Calculated properties

## In$_2$AsSb (P$\bar{4}$m2)
r2SCAN+D3(BJ) results
E$_{form}$: -0.3 eV per atom

## Li12Mn4SO11 (Amm2)
HSE results
remark: not the ground state
net magnetization: 0.6 μB/atom

## silica (SiO$_2$) (Fd$\bar{3}$m), [111] axis strained uniaxially by +1.2%
GGA-PBEsol results
lattice constant a: 7.449 Å
density ρ: 1.931 g/cm³
average distance from each atom to its closest neighbor: 1.612 Å
minimum distance from Si to its nearest neighbors: 1.611 Å
distance from Si to its farthest first-shell neighbor: 1.618 Å
average strain perpendicular to the loading direction: -0.322 %
lab value: unstrained SiO2 (cristobalite (C9 type), Fd-3m): a = 7.12 Å; unstrained SiO2 (β-cristobalite (high cristobalite), Fd-3m): density = 2.21 g/cm³ (high-temperature phase, temperature not clearly stated)

## hexagonal tungsten carbide, biaxial ε$_∥$ = -1%, (0001) plane
PBEsol+SOC results
D(E) averaged from about 0.2 eV below to about 0.2 eV above E$_F$: 0.147 states/eV per atom

## B20 nickel monosilicide, [001] axis strained uniaxially by +1%
GGA-PBE results
D(E) averaged from about 0.2 eV below to about 0.2 eV above E$_F$: 0.347 states/eV per atom
energy difference ΔE with respect to the unstrained lattice: 0.289 meV/atom
uniaxial stress (tension positive): 0.848 GPa

## Mg$_2$GeO$_2$Te$_2$ (Cm)
GGA-PBEsol results
Te-site bond distance averaged over the first neighbor shell: 2.637 Å

## CdZn$_3$Te$_4$ (P3m1), biaxial ε$_∥$ = -1.2%, (0001) plane
r²SCAN results
hole conductivity effective mass (directional harmonic mean): 0.313 m0

## Zn$_2$GeSiN$_4$ (P2$_1$), [100] axis strained uniaxially by -2%
GGA-PBE results
energy difference ΔE with respect to the unstrained lattice: 3.924 meV/atom
uniaxial stress (tension positive): -5.497 GPa

## La2HgPbSi2 (No. 44)
MACE-MPA-0 (machine-learned potential) results
remark: doubtful: it relaxed to a cell whose proportions differ from the given one's by over 8%
mean atomic volume: 26 Å³/atom

## marcasite-type RuAs2 (Pnnm)
GGA-PBE results
remark: without LO-TO splitting
top zone-centre optical mode: 291 cm-1

## CaMnTe$_2$ (C2/m), [010] axis strained uniaxially by -2.25%
GGA-PBE results
net magnetization: 0.0 μB/atom

## ScIn$_3$B$_2$N$_6$ (Cm)
SCAN results
effective mass of electrons: 0.21 m0

## L12 CrPt$_3$
DFT-LDA results
mean atomic volume: 14 Å³/atom
lab value: volume = 14.52 Å³/atom (diffraction)

## MgMn$_6$Sn$_6$ (P6/mmm), AFM stacking of FM (0001) layers
GGA-PBEsol results
remark: doubtful: it includes the strain energy of another functional's geometry
ΔE vs. FM start: 30.53 meV per Mn atom

## CuFeP (P$\bar{6}$2m)
DFT-LDA results
D(E) averaged from about 0.2 eV below to about 0.2 eV above E$_F$: 0.581 states/eV per atom
spin polarization around the Fermi energy: -4.66 %
maximum local spin moment: 1.838 Bohr magnetons

## MgZnSnO$_4$ (Pmma)
GGA-PBE results
hole conductivity effective mass (directional harmonic mean): 2.829 m0

## tetragonal lead titanate, biaxial ε$_∥$ = +2.4%, (001) plane
GGA-PBEsol results
remark: doubtful
lowest zone-centre optic mode frequency (negative when imaginary): -50.71 cm-1

## CaF2 (P4/mmm)
GGA-PBEsol results
mean atomic volume: 13 Å³/atom
lab value: CaF2 (Fm-3m): volume = 13.58 Å³/atom (diffraction)

## lanthanum chloride (LaCl$_3$) (Fm$\bar{3}$m)
PBE+D3 results
mean atomic volume: 22 Å³/atom

## Hf$_4$Nb (P$\bar{3}$m1), at a pressure of 2 GPa
DFT-LDA results
calculated bandgap: 0.0 eV

## lanthanum tantalate (LaTaO$_4$) (P$\bar{4}$m2)
GGA-PBE results
mean atomic volume: 13 Å³/atom
lab value: LaTaO4 (Cmc21): volume = 13.63 Å³/atom (diffraction)

## Fe4Pd (Fmmm)
MACE-MPA-0 (machine-learned potential) results
remark: without LO-TO splitting
top zone-centre optical mode: 261 cm-1

## manganese telluride (MnTe) (Cmcm), biaxial ε$_∥$ = +3%, (001) plane
GGA-PBEsol results
mean atomic volume: 22 Å³/atom
lab value: unstrained MnTe (P63/mmc): volume = 24.89 Å³/atom (diffraction)

## Tm$_2$Ho$_3$Fe$_2$Cd$_4$ (Pbam)
GGA-PBE results
mean atomic volume: 23 Å³/atom